Ba3OS2 (space group P-3m1) by r2SCAN+rVV10 (remark: without LO-TO splitting) → highest zone-center phonon frequency 303 cm⁻¹
B₄La₅N₉ (space group Pbcm, orthorhombic) by DFT (r2SCAN) (remark: without LO-TO splitting) → highest zone-center phonon frequency 1285 cm⁻¹
Bi₂CaFeO₆ (space group R3, rhombohedral) by r2SCAN+U (remark: without LO-TO splitting) → highest zone-center phonon frequency 558 cm⁻¹
plutonium(III) orthophosphate monazite by DFT (r2SCAN) (remark: without LO-TO splitting) → highest zone-center phonon frequency 1083 cm⁻¹
B₂MnO₆Sr₂ (space group R3̄m, rhombohedral) by r2SCAN+U (remark: has imaginary modes; without LO-TO splitting) → highest zone-center phonon frequency 1253 cm⁻¹
DyAsSe (space group Pnma) by DFT (r2SCAN) (remark: without LO-TO splitting) → highest zone-center phonon frequency 200 cm⁻¹
TaP (tantalum monophosphide) (space group I4₁md, tetragonal) by DFT (r2SCAN) (remark: without LO-TO splitting) → highest zone-center phonon frequency 412 cm⁻¹ [experimental value: highest zone-centre phonon = 411 cm⁻¹ (single crystal, Raman at room temperature)]
Rb₂ZnI₄ (rubidium tetraiodozincate) (space group P2₁/m, monoclinic) by r2SCAN+rVV10 (remark: has imaginary modes; without LO-TO splitting) → highest zone-center phonon frequency 187 cm⁻¹
Cu₄Se₄Ti (space group I4̄2m, tetragonal) by DFT (r2SCAN) (remark: without LO-TO splitting) → highest zone-center phonon frequency 331 cm⁻¹
YTiO3F (space group C2/m) by DFT (r2SCAN) (remark: without LO-TO splitting) → highest zone-center phonon frequency 777 cm⁻¹
Ag₂AlF₇Ni (space group Imma, orthorhombic) by r2SCAN+U (remark: has imaginary modes; without LO-TO splitting) → highest zone-center phonon frequency 618 cm⁻¹
B₆BrCs₃H₁₂Se₄ (space group P6₃mc, hexagonal) by DFT (r2SCAN) (remark: without LO-TO splitting) → highest zone-center phonon frequency 2548 cm⁻¹
Ba2ErNbO6 (space group Fm-3m) by DFT (r2SCAN) (remark: has imaginary modes; without LO-TO splitting) → highest zone-center phonon frequency 812 cm⁻¹
Ca₃MnN₄ (space group Pnma, orthorhombic) by DFT (r2SCAN) (remark: without LO-TO splitting) → highest zone-center phonon frequency 848 cm⁻¹
Mn2TiSnO6 (space group R3) by r2SCAN+U (remark: without LO-TO splitting) → highest zone-center phonon frequency 730 cm⁻¹
Ba₂K₃S₆U (space group C2/m, monoclinic) by r2SCAN+rVV10 (remark: without LO-TO splitting) → highest zone-center phonon frequency 304 cm⁻¹
hexagonal perovskite Ba₃O₉Ru₂Tm by DFT (r2SCAN) (remark: without LO-TO splitting) → highest zone-center phonon frequency 795 cm⁻¹
NaNiH3 (space group Pm-3m) by r2SCAN+U (remark: without LO-TO splitting) → highest zone-center phonon frequency 1427 cm⁻¹
MgBeTe2 (space group I-42d) by r2SCAN+rVV10 (remark: without LO-TO splitting) → highest zone-center phonon frequency 456 cm⁻¹
Tl2Au2P2Se6 (space group C2/m) by r2SCAN+rVV10 (remark: without LO-TO splitting) → highest zone-center phonon frequency 483 cm⁻¹
La₂N₄SrTi (space group Cmcm, orthorhombic) by DFT (r2SCAN) (remark: has imaginary modes; without LO-TO splitting) → highest zone-center phonon frequency 775 cm⁻¹
LaO₉Ta₃ (space group P2₁/m, monoclinic) by DFT (r2SCAN) (remark: has imaginary modes; without LO-TO splitting) → highest zone-center phonon frequency 963 cm⁻¹
BaAcAgS3 (space group Cmcm) by r2SCAN+rVV10 (remark: has imaginary modes; without LO-TO splitting) → highest zone-center phonon frequency 271 cm⁻¹
Ba₃Mg₂Sb₄ (space group C2/m, monoclinic) by r2SCAN+rVV10 (remark: without LO-TO splitting) → highest zone-center phonon frequency 244 cm⁻¹
Cs₃Tl₂Cl₉ (cesium enneachlorodithallate(III)) (space group R3̄c, rhombohedral) by r2SCAN+rVV10 (remark: without LO-TO splitting) → highest zone-center phonon frequency 275 cm⁻¹
Ca₄P₄Si (space group P4₂/nmc, tetragonal) by DFT (r2SCAN) (remark: without LO-TO splitting) → highest zone-center phonon frequency 455 cm⁻¹
K₂NHS₂O₆ (dipotassium imidodisulfonate) (space group C2/c, monoclinic) by DFT (r2SCAN) (remark: has imaginary modes; without LO-TO splitting) → highest zone-center phonon frequency 3550 cm⁻¹
Cu₂SSe₃SiZn (space group Cm, monoclinic) by DFT (r2SCAN) (remark: without LO-TO splitting) → highest zone-center phonon frequency 454 cm⁻¹
RbGdS2 (space group R-3m) by r2SCAN+rVV10 (remark: without LO-TO splitting) → highest zone-center phonon frequency 270 cm⁻¹
Ca₂NH (dicalcium nitride hydride) (space group Fd3̄m, cubic) by DFT (r2SCAN) (remark: without LO-TO splitting) → highest zone-center phonon frequency 755 cm⁻¹
Bi₂O₄Zn (space group C2/m, monoclinic) by r2SCAN+rVV10 (remark: without LO-TO splitting) → highest zone-center phonon frequency 521 cm⁻¹
K3SbS4 (space group I-43m) by r2SCAN+rVV10 (remark: without LO-TO splitting) → highest zone-center phonon frequency 357 cm⁻¹ [experimental value: K3SbS4 (Cmc21): highest zone-centre phonon = 390 cm⁻¹ (powder, Raman)]